Computed values

| Crystal | Space group | Case | Functional | Remark | Result | measured |
|---|---|---|---|---|---|---|
| strontium iron zinc oxide (Sr2FeZnO6) | Fm-3m | - | DFT-PBEsol | - | net moment 0.40 μB per atom | - |
| AgCu | P4/mmm | +1% uniaxial strain along [100] | DFT-r2SCAN | - | volume 14.5 Å³ per atom | - |
| potassium copper phosphide (K5CuP2) | R-3m | - | DFT-PBEsol | - | computed smallest direct gap 1.153 eV | - |
| scandium zirconium niobium carbide (ScZr2NbC4) | Cmmm | - | DFT-r2SCAN | - | computed band gap 0.00 eV | - |
| Li2NbF6 | P-31m | - | DFT-r2SCAN | - | volume 10.7 Å³ per atom | volume = 10.95 Å³/atom (diffraction) |
| C4H20B4I2N2O6 | P-1 | at 3 GPa | DFT (LDA) | doubtful | hole mass (harmonic mean over directions) 5.017 m_e | - |
| CBr2Se4 | Pna2_1 | - | DFT-HSE06 | - | computed smallest direct gap 2.353 eV; hole mass (harmonic mean over directions) 2.809 m_e | - |
| ZrClI3 | P63mc | - | r²SCANh | - | computed band gap 3.71 eV | - |
| SbAs | C2/c | - | r²SCAN+rVV10 | doubtful: it includes the strain energy of another functional's geometry | energy relative to the Imm2 order 24.26 meV/atom | - |
| Sr2Zr3O8 | C2/m | - | DFT-HSE06 | - | mean distance from the Zr site to its 6 nearest neighbours 2.111 Å | - |
| calcium zinc oxide (CaZn2O3) | Immm | at 20 GPa | DFT-r2SCAN | - | volume 10.2 Å³ per atom | - |
| C2H8CoN2O4Te2 | P2_1/c | at 8 GPa | PBEsol+DMFT | - | largest lasting moment of a d shell in the paramagnet 2.841 μB; largest instantaneous moment of a d shell 2.882 μB | - |
| intermetallic V3Co2Pt | P4/mmm | - | MACE-MPA-0 (machine-learned potential) | - | elastic constant C44 94.69 GPa; Poisson's ratio (Hill average) 0.319; longitudinal speed of sound in a polycrystal 5.515 km/s; transverse speed of sound in a polycrystal 2.844 km/s; elastic Debye temperature 406.2 K | - |
| palladium silver fluoride (PdAgF4) | C2/m | - | AM05 | - | computed band gap 0.00 eV | - |
| CTe2 | Pbcn | at 1.5 GPa | HSE06+D3 | - | longest distance from C to its first shell of neighbours 1.895 Å; change in volume -20.43 % | - |
| Zr3PtS6Se2 | R-3m | +1.6% [0001] uniaxial strain | DFT-HSE06 | - | lattice constant a 7.475 Å; lattice constant c 17.52 Å; density 4.813 g/cm³; mean distance to the nearest neighbour 2.504 Å; shortest distance from Se to its first shell of neighbours 2.679 Å; longest distance from Se to its first shell of neighbours 2.679 Å | - |
| neptunium bromide (NpBr4) | I4_1/amd | - | DFT-PBEsol | - | largest spin moment on one atom 3.082 μB | - |
| ScGe2SbTe5 | P3m1 | biaxial ε∥ = -1%, (0001) plane | evGW0@PBEsol | - | computed band gap 0.63 eV | - |
| potassium gold tin silicide (K4Au4SnSi) | C2 | - | AM05 | - | density of states within about 0.2 eV of the Fermi level 0.253 states/eV per atom | - |
| intermetallic TaWIrPt5 | Amm2 | - | PET-OMat-S (machine-learned potential) | - | bulk modulus 269 GPa | - |
| Sn2Hf2S5Se3 | P3m1 | - | rev-vdW-DF2 | - | hole mass (harmonic mean over directions) 0.317 m_e | - |
| C3H5N9 | P-1 | biaxial ε∥ = -1%, (001) plane | r²SCAN+D3(BJ) | - | mean electron mass 2.34 electron masses | - |
| tungsten vanadium chromium nitride (W3VCrN5) | R3m | - | DFT-r2SCAN | not the ground state | density of states within about 0.2 eV of the Fermi level 0.506 states/eV per atom; spin polarisation near the Fermi level 41.71 %; largest spin moment on one atom 2.567 μB | - |
| magnesium mercury zinc sulfide (Mg3HgZnS5) | R3m | - | DFT-r2SCAN | - | hole mass (harmonic mean over directions) 0.540 m_e | - |
| Pb3SnSe4 | R-3m | - | mBEEF | - | computed band gap 0.44 eV | - |
| titanium ruthenium nickel silicide (Ti2RuNi2Si5) | P4/mmm | - | DFT-PBEsol | - | density of states within about 0.2 eV of the Fermi level 0.516 states/eV per atom | - |
| intermetallic Ba2RhPdSn4 | Amm2 | biaxial ε∥ = +3%, (100) plane | DFT-r2SCAN | - | volume 28.1 Å³ per atom | - |
| InB4N5 | Imm2 | - | DFT-PBEsol | without LO-TO splitting | top optical phonon 1114 cm⁻¹ | - |
| zirconium cobalt germanide (Zr2CoGe2) | C2/m | - | DFT-PBEsol | - | density of states within about 0.2 eV of the Fermi level 0.615 states/eV per atom | - |
| rubidium zinc arsenide (RbZn4As3) | P4/mmm | cell parameters taken from KZn4As3 | DFT-HSE06 | - | computed band gap 0.69 eV | unstrained RbZn4As3 (P4/mmm): band gap = 0.58 eV (polycrystal, Arrhenius fit of intrinsic resistivity above 595 K) |
| intermetallic CuAuNiSn2 | P3m1 | - | DFT (LDA) | - | volume 16.8 Å³ per atom | - |
| CsAgBr2F | I4/mmm | - | DFT-PBEsol | without LO-TO splitting | top optical phonon 408 cm⁻¹ | - |